DFT results

A neutral Se-on-S antisite (site 2 of 4) in Mo3S4SeTe (Cm) (27-atom cell, from the pure elements) was studied in optB88-vdW (remark: doubtful: it includes the strain energy of another functional's geometry), where its formation energy equals 0.80 eV. Within PET-MAD-S 1.6 (machine-learned potential), a (11-20)-oriented surface of PbCdS2 (R-3m) (t_film = 6.0 Å) is found to have a surface energy of 0.58 J m⁻². Within PBEsol, a (001)-oriented surface of Ti2NbN3 (I4/mmm) (t_film = 19.2 Å) is found to have a surface energy of 1.58 J m⁻². Within PBEsol, Pb4TeSSe2 (I4/mmm) is found to have a cell length a of 6.158 Å, a c of 12.25 Å, a mass density of 8.199 g/cm^3, an average nearest-neighbour interatomic distance of 2.998 Å and a minimum interatomic distance of 2.885 Å. Within MACE-MPA-0 (machine-learned potential), In2Ga6P6SbAs (P1) is found to have a heat of formation of -0.33 eV per atom. Within LDA, the (010) surface of PtNiSi2 (Pmc21) (11.7 Å film) (remark: doubtful: it includes the strain energy of another functional's geometry) is found to have a surface energy of 2.42 J m⁻². Within PBE, a neutral As vacancy defect in SrNi2As2 (I4/mmm) (biaxially strained by +1.2% in the (001) plane (ordered-cell indices), supercell of 25 atoms) is found to have a N(E) within ~0.4 eV of E_F of 0.581 states/eV per atom. HfZrTiN3 (Imm2) was studied in PBE, where its N(E) within ~0.4 eV of E_F equals 0.404 states/eV per atom. Within PBE+D3(BJ), neutral Mo on the W site in WMoSe4 (P-6m2) (24-site supercell) is found to have a calculated largest eigenvalue gap in the neighborhood of the Fermi level of 0.777 eV and a calculated electronic gap between occupied and empty levels of 0.777 eV. Experimentally, Mo0.5W0.5Se2 (monolayer, P63/mmc) has an optical gap of 1.65 eV (monolayer, 12 K, photoluminescence). Within PET-OMat-S (machine-learned potential), a (010)-oriented surface of GaAl4As5 (Cm) (t_film = 6.0 Å) is found to have a surface energy of 0.72 J m⁻². Within MACE-MPA-0 (machine-learned potential), SrCaAsH (Pmmm) is found to have an atomic volume of 24.1 Å³/atom. A (101)-oriented surface of La2Ni2In (P4/mbm) (t_film = 3.5 Å) was studied in PET-OMat-S (machine-learned potential), where its surface energy equals 0.96 J m⁻². Within HSE06, YScTa2O8 (P2) is found to have a calculated VBM–CBM gap of 5.80 eV. PbSb2O6 (P-31m) was studied in PBE, where its single-crystal elastic constant C44 equals 36.23 GPa, its ν_VRH equals 0.300, its longitudinal wave velocity of the polycrystalline aggregate equals 4.757 km s⁻¹, its polycrystalline transverse sound velocity equals 2.542 km s⁻¹ and its Debye temperature from elastic constants equals 337.6 K. LiRh2As (Fm-3m) was studied in PBEsol, where its atomic volume equals 12.5 Å³/atom. Within PBE, a Pb dopant on a Li site in LiH (R-3m) (biaxial ε_∥ = -2.4% on (111), doping level 1/16) is found to have a calculated largest eigenvalue gap in the neighborhood of the Fermi level of 0.462 eV and a calculated electronic gap between occupied and empty levels of 0.000 eV.